DFT results

Calculations on HgCd2ZnSe4 (space group I-42m) with r2SCAN meta-GGA yield a formation energy from the elements of -0.7 eV per atom.
Calculations on C15 YCo2 (without spin polarization) with r2SCAN meta-GGA yield a formation energy from the elements of 0.1 eV per atom.
With r2SCAN meta-GGA, we obtain for RhIr2Sn3 (space group P6_3/mmc) a formation energy from the elements of -0.3 eV per atom.
Calculations on Pb2Ac2O7 (space group Fd-3m) with r2SCAN meta-GGA yield a formation energy from the elements of -2.3 eV per atom.
Calculations on Be2AlVO6 (space group Cm) with r2SCAN meta-GGA yield a formation energy from the elements of -2.8 eV per atom.
With DFT (PBEsol), we obtain for LiCaMg4Pd (space group Cmcm) a formation energy from the elements of -0.3 eV per atom.
Calculations on CuZn2AlTe4 (space group I-4) with r²SCAN+rVV10 yield a formation energy from the elements of -0.5 eV per atom.
With r2SCAN meta-GGA, we obtain for KZr2Ni2Bi3 (space group P-3m1) a formation energy from the elements of -0.4 eV per atom.
Calculations on YTh3In2 (space group Fmm2) with r2SCAN meta-GGA yield a formation energy from the elements of -0.3 eV per atom.
Calculations on Ti5Ge3O16 (space group P-4m2) with r²SCAN+U yield a formation energy from the elements of -2.7 eV per atom.
With r²SCAN+U, we obtain for Mg3WO6 (space group P21/c) a formation energy from the elements of -2.7 eV per atom.
With r²SCAN+rVV10, we obtain for BeGa2Se4 (space group I-4) a formation energy from the elements of -0.8 eV per atom.
Calculations on Pb5As2 (space group R-3m) with optB86b-vdW yield a formation energy from the elements of 0.0 eV per atom.
With r2SCAN meta-GGA, we obtain for Cd3ZnSe4 (space group P-43m) a formation energy from the elements of -0.8 eV per atom.
Calculations on NbSi2P4 (space group R3m) with r²SCAN+D4 yield a formation energy from the elements of -0.4 eV per atom.
With HSE06 hybrid DFT, we obtain for rutile ruthenium oxide a formation energy from the elements of -1.1 eV per atom. As measured, RuO2 (P42/mnm) has a formation enthalpy of -305.1 kJ/mol (298 K, Kubaschewski thermochemical tables).
With r2SCAN meta-GGA, we obtain for lithium monosilicide (space group Fd-3m) a formation energy from the elements of 0.1 eV per atom. In experiments on LiSi (I41/a), the formation enthalpy is -36.61 kJ/mol (powder, 298 K).
Calculations on Ti3Ru3AsP2 (space group P-6) with r²SCAN+rVV10 yield a formation energy from the elements of -1.0 eV per atom.
With r²SCAN+rVV10, we obtain for Cd2In4Sn2AsP7 (space group Cm) a formation energy from the elements of -0.2 eV per atom.
Calculations on Mg4VO5 (space group I4/m) with r²SCAN+U yield a formation energy from the elements of -2.9 eV per atom.
With r2SCAN meta-GGA, we obtain for CdSn2TeO8 (space group C2/c) a formation energy from the elements of -1.5 eV per atom.
With r²SCAN+rVV10, we obtain for In4AsP3 (space group Amm2) a formation energy from the elements of -0.3 eV per atom.
Calculations on Li17Mg5Pd7Ge7Te4 (space group R3m) with r²SCAN+rVV10 yield a formation energy from the elements of -0.7 eV per atom.
Calculations on Pt5Si3 (space group Fmmm) with r2SCAN meta-GGA yield a formation energy from the elements of -0.7 eV per atom.
Calculations on Cu2BeGeSe4 (space group I-4) with r2SCAN meta-GGA yield a formation energy from the elements of -0.5 eV per atom.
With r²SCAN+rVV10, we obtain for Li6WNiAs4 (space group I222) a formation energy from the elements of -0.6 eV per atom.
Calculations on BiB3O6 (space group P21) with r2SCAN meta-GGA yield a formation energy from the elements of -2.3 eV per atom.
With r2SCAN meta-GGA, we obtain for ScRe2B4 (space group Immm) a formation energy from the elements of -0.5 eV per atom.
Calculations on hcp titanium with r2SCAN meta-GGA yield a formation energy from the elements of 0.0 eV per atom.
Calculations on Sr2AlSiO6 (space group Fm-3m) with r2SCAN meta-GGA yield a formation energy from the elements of -3.0 eV per atom.
With r2SCAN meta-GGA, we obtain for zinc-blende ZnS (space group F-43m) a formation energy from the elements of -1.0 eV per atom. In experiments on it, the formation enthalpy is -206 kJ/mol, or -1.07 eV/atom (298 K, thermochemical tables).
With r2SCAN meta-GGA, we obtain for Li16Cu5Al11 (space group F-43m) a formation energy from the elements of -0.2 eV per atom.